First-principles data

## Ba2CdSe2F2 (space group P-4m2)
WC results
ΔH_f: -2.4 eV per atom

## MoSe2 (space group P-6m2), under 0.5 GPa pressure
rev-vdW-DF2 results
average volume per atom: 22 A^3/atom

## Mn2Rh5Cu (space group I4/mmm), at 4 GPa
PET-OMat-S (machine-learned potential) results
remark: not the ground state
average volume per atom: 13 A^3/atom

## Al5AsSb4 (space group I-4)
PBEsol results
average volume per atom: 28 A^3/atom

## Cr2Cu2SbS6 (space group C2/m), spins up-up-down
PBEsol results
theoretical band gap: 0.0 eV

## CrRuP (space group Pnma), under 2.5 GPa pressure
LMBJ results
net magnetization: 0.0 μB per atom

## CrZn (space group P4/nmm)
MACE-MPA-0 (machine-learned potential) results
average volume per atom: 14 A^3/atom

## SnSi2C3 (space group P3m1)
r2SCAN+rVV10 results
ΔH_f: 0.6 eV per atom

## Ti2MnIr2PdMg2 (space group P-4m2)
r2SCAN results
ΔH_f: -0.6 eV per atom

## Ni3Si (space group Pm-3m), (110)-plane biaxial strain: +2%
MACE-MPA-0 (machine-learned potential) results
average volume per atom: 11 A^3/atom

## K2Li2HfS4 (space group C2/m)
GAM results
remark: doubtful
hole conductivity effective mass (directional harmonic mean): 0.838 mₑ

## PbNb6S16 (space group Amm2), at 2 GPa
PBEsol results
theoretical band gap: 0.0 eV

## TlCuCdS2 (space group P2/c)
PBEsol results
elastic Debye temperature θ_D: 144.9 K

## TiSnPtSe6 (space group P3m1), uniaxial strain ε = -1% along [1-100]
r2SCAN+D3(BJ) results
average transverse strain: 0.356 %

## TiSn3S8 (space group R-3m)
MACE-MPA-0 (machine-learned potential) results
lowest optical phonon frequency at Γ (imaginary shown as negative): 53.27 cm^-1

## YIn2Ga2Sb5 (space group Immm)
HSE06 results
theoretical band gap: 0.0 eV

## CuGaTeS (space group Cc), (001)-plane biaxial strain: -1%
r2SCAN results
average volume per atom: 22 A^3/atom

## SnGe2 (space group P6_222)
r2SCAN results
average DOS within approximately ±0.2 eV of the Fermi level: 0.451 states/eV per atom

## ZrRuFeAl (space group F-43m)
PBEsol results
average DOS within approximately ±0.2 eV of the Fermi level: 0.977 states/eV per atom
⟨v_F⟩: 2.570 10⁵ m/s
spin polarization P close to the Fermi level: -54.17 %
shear modulus (VRH average): 88.00 GPa
VRH Young's modulus: 228.0 GPa
elastic stiffness constant C11: 300.4 GPa

## Ni2CuSe6 (space group C2/m)
HSE12 results
average DOS within approximately ±0.2 eV of the Fermi level: 0.374 states/eV per atom

## Rb3K2LiBi2 (space group R-3m)
PET-OMat-S+D3(BJ) (machine-learned potential) results
shear modulus (VRH average): 6.26 GPa
VRH Young's modulus: 16.11 GPa
elastic stiffness constant C11: 25.93 GPa
elastic stiffness constant C12: 8.72 GPa
elastic stiffness constant C13: 3.28 GPa
elastic stiffness constant C33: 31.04 GPa

## stannite Cu2HgSnSe4 (space group I-42m), +1.2% biaxial strain in the (001) plane
r2SCAN results
a-axis length: 5.938 Å
c lattice constant: 11.30 Å
density: 6.354 g/cc
mean nearest-neighbour (NN) spacing: 2.482 Å
minimum distance from Hg to its nearest neighbors: 2.699 Å
maximum first-shell Hg–neighbour separation r_max: 2.699 Å
experimental value: unstrained Cu2HgSnSe4 (stannite, I-42m): a = 5.827, c = 11.415 Å (300 K); unstrained Cu2HgSnSe4 (tetragonal, I-42m): density = 6.45 g/cm³

## In4AlN3Sb2 (space group Imm2)
MACE-MPA-0 (machine-learned potential) results
average volume per atom: 21 A^3/atom

## COS (space group R3m), under 3 GPa pressure
HSE06+D3 results
remark: without LO-TO splitting
highest Γ-point phonon frequency: 2094 cm^-1
experimental value: COS (R3m): highest zone-centre phonon = 2004 cm⁻¹ (film, 65 K, infrared transmission at normal incidence)